Computed values

We ran LDA on MnP-type zirconium monotelluride (+1.5% shear strain between [010] and [001]) and found that its density of states within about 0.2 eV of the Fermi level is 0.438 states/eV per atom. When MgHg2Be2Te5 in R3m, rhombohedral (at 3 GPa) is calculated with r2SCAN, the volume is 28.1 Å³/atom. We ran rVV10 on paraelectric thiourea (CH4N2S) (at 3 GPa) and found that its volume is 9.1 Å³/atom. When CH4N2S (Pnma) at ambient pressure is measured, the volume is 11.27 Å³/atom (diffraction). When CoNi2Ag3In6 in Pm, monoclinic is calculated with SevenNet-0 (machine-learned potential), the volume is 18.4 Å³/atom. We ran SevenNet-l3i5 (machine-learned potential) on HgTe in P6422 and found that its energy of formation is -0.08 eV/atom. Experiment gives HgTe (F-43m) a formation enthalpy of -33.9 kJ/mol, or -0.176 eV/atom (298 K). We ran HISS on Co3Pt4Cu5 in P3m1, trigonal and found that its calculated band gap is 0.00 eV. When Ac2OH4 in R-3m, rhombohedral is calculated with mBJ, the calculated smallest direct gap is 4.258 eV. We ran WC on cubic calcium metasilicate perovskite in Pm-3m, cubic (-0.75% biaxial strain in the (001) plane) and found that its volume is 9.1 Å³/atom. Experimentally, unstrained CaSiO3 (P-1) has a volume of 13.36 Å³/atom (diffraction). When PtCo3Al4 in P4/mmm, tetragonal is calculated with BLYP (remark: doubtful: it includes the strain energy of another functional's geometry), the energy of formation is -0.63 eV/atom. We ran PBEsol on chromium monosulfide in P63/mmc, hexagonal (remark: not the ground state) and found that its energy of formation is -0.52 eV/atom. As measured, CrS (α) has a formation enthalpy of -155.65 kJ/mol (298 K). We ran PBEsol+U on Ca3NiMnO6 in R-3c (-1.2% biaxial strain in the (11-20) plane) (remark: not the ground state) and found that its largest spin moment on one atom is 3.020 μB. In experiments on unstrained Ca3NiMnO6 (R-3c), the ordered moment is 2.2 μB (for Mn, neutron powder diffraction). When xenon tetrafluoride in I4/m, tetragonal is calculated with PET-OMAD-S+D3(BJ) (machine-learned potential), the lowest optical phonon at the zone centre (negative if imaginary) is 114.8 cm⁻¹. We ran PBEsol on InSnBi in Pnma and found that its density of states within about 0.4 eV of the Fermi level is 0.483 states/eV per atom. We ran PBEsol+D3(BJ) on AsS in F-43m (remark: doubtful: it includes the strain energy of another functional's geometry) and found that its energy relative to the C2/c structure is 541.8 meV/atom. When LiMgFeO3 in Imm2 (-0.75% uniaxial strain along [001]) is calculated with LMBJ, the largest spin moment on one atom is 4.089 μB. When BaSrCa4P2Bi2 in I4mm is calculated with WC (remark: doubtful: it includes the strain energy of another functional's geometry), the energy of formation is -0.99 eV/atom.